Ga7AlP3As5 (Pm), +2% biaxial strain in the (001) plane / rSCAN / computed minimum direct band gap 1.102 eV
hexagonal yttrium oxide sulfide (P-3m1, trigonal) / rSCAN / computed minimum direct band gap 3.757 eV
alpha-PbO2-type stannic oxide (Pbcn, orthorhombic), +2% (010) biaxial strain, out-of-plane dimension fixed / r2SCAN / computed minimum direct band gap 1.536 eV [experiment: SnO2 (Pbcn): band gap 3.74 eV (film, optical transmission)]
monoclinic GaAl5N3P3 (Cm, monoclinic) / PBE0@PBE / computed minimum direct band gap 1.719 eV